{"formula": "γ-P3N5", "sg": "Imm2", "case": "(100) surface, 5.2 Å film", "xc": "WC", "work function [eV]": 6.0}
{"formula": "tetragonal LaPd2Sb2", "sg": "P4/nmm, No. 129", "case": "(100) surface, film 9.4 angstroms in thickness", "xc": "r2SCAN+rVV10", "work function [eV]": 4.3}
{"formula": "orthorhombic AlCuNi", "sg": "Imm2, No. 44", "case": "(010) surface, film 5.0 angstroms in thickness", "xc": "AM05", "work function [eV]": 4.2}
{"formula": "orthorhombic HfSi4Ti", "sg": "Amm2, No. 38", "case": "(010) surface, film 5.4 angstroms in thickness", "xc": "DFT (PBEsol)", "work function [eV]": 4.6}
{"formula": "PdPtSbBi", "sg": "P3m1", "case": "(11-20) surface, 8.4 Å film", "xc": "BLYP", "work function [eV]": 3.9}
{"formula": "monoclinic GeSiTi2", "sg": "C2/m, No. 12", "case": "(010) surface, film 3.6 angstroms in thickness", "xc": "r2SCAN meta-GGA", "work function [eV]": 3.8}
{"formula": "β-SiZr", "sg": "Cmcm, No. 63", "case": "(110) surface, film 7.0 angstroms in thickness", "xc": "DFT (PBEsol)", "work function [eV]": 2.9}
{"formula": "delta′-NNb", "sg": "P6_3/mmc, No. 194", "case": "(10-10) surface, film 7.5 angstroms in thickness", "xc": "DFT (PBEsol)", "work function [eV]": 4.2, "experiment": "NNb (phase not stated): work function = 3.92 eV"}
{"formula": "W2Si3Ge", "sg": "Amm2", "case": "(010) surface, 6.9 Å film", "xc": "DFT (PBE)", "work function [eV]": 4.4}
{"formula": "tetragonal CuS2Sn", "sg": "P4mm, No. 99", "case": "2D sheet, 2 monolayers", "xc": "rev-vdW-DF2", "remark": "doubtful", "work function [eV]": 4.4}
{"formula": "orthorhombic CoFe", "sg": "Cmmm, No. 65", "case": "(100) surface, film 7.1 angstroms in thickness", "xc": "DFT (PBE)", "work function [eV]": 4.0}
{"formula": "VS2", "sg": "P42/mnm", "case": "(100) surface, 17.0 Å film", "xc": "DFT (PBE)", "work function [eV]": 5.7}
{"formula": "hexagonal MnSb", "sg": "P6_3/mmc, No. 194", "case": "(11-20) surface, film 4.0 angstroms in thickness", "xc": "r2SCAN meta-GGA", "work function [eV]": 4.6}
{"formula": "tetragonal ZnZr2", "sg": "I4/mmm, No. 139", "case": "(101) surface, film 15.8 angstroms in thickness", "xc": "DFT (PBE)", "work function [eV]": 3.4}
{"formula": "NbSe2", "sg": "P63/mmc", "case": "sheet, 2 layers", "xc": "SCAN", "work function [eV]": 5.7, "experiment": "NbSe2 (P63/mmc): work function = 5.9 eV"}
{"formula": "FeCo2", "sg": "P-3m1", "case": "(0001) surface, 12.1 Å film", "xc": "PBE+D2", "work function [eV]": 5.1}
{"formula": "tetragonal KNi2Se2", "sg": "I4/mmm, No. 139", "case": "(100) surface, film 7.7 angstroms in thickness", "xc": "DFT-LDA", "work function [eV]": 4.1}
{"formula": "orthorhombic B3CCr3V", "sg": "Amm2, No. 38", "case": "(010) surface, film 4.4 angstroms in thickness", "xc": "DFT (PBEsol)", "remark": "doubtful", "work function [eV]": 4.6}
{"formula": "B27 BFe", "case": "(001) surface, film 6.0 angstroms in thickness", "xc": "DFT (PBE)", "work function [eV]": 4.7, "experiment": "BFe (Pnma): work function = 3.6 eV"}
{"formula": "rhombohedral ReRu", "sg": "R-3m, No. 166", "case": "(10-10) surface, film 4.7 angstroms in thickness", "xc": "vdW-DF-C09", "work function [eV]": 4.7}
{"formula": "monoclinic Cd3O4Zn", "sg": "C2/m, No. 12", "case": "(010) surface, film 8.2 angstroms in thickness", "xc": "r2SCAN meta-GGA", "work function [eV]": 4.9}
{"formula": "β-BMo", "sg": "Cmcm, No. 63", "case": "(001) surface, film 7.7 angstroms in thickness", "xc": "DFT (PBE)", "work function [eV]": 4.3}
{"formula": "monoclinic HfMoS4", "sg": "Pm, No. 6", "case": "2D sheet, 2 monolayers", "xc": "PBE+D3(BJ)", "work function [eV]": 6.2}
{"formula": "K2NiF4-type CrO4Sr2", "case": "(001) surface, film 18.8 angstroms in thickness", "xc": "PBEsol+U", "work function [eV]": 3.4}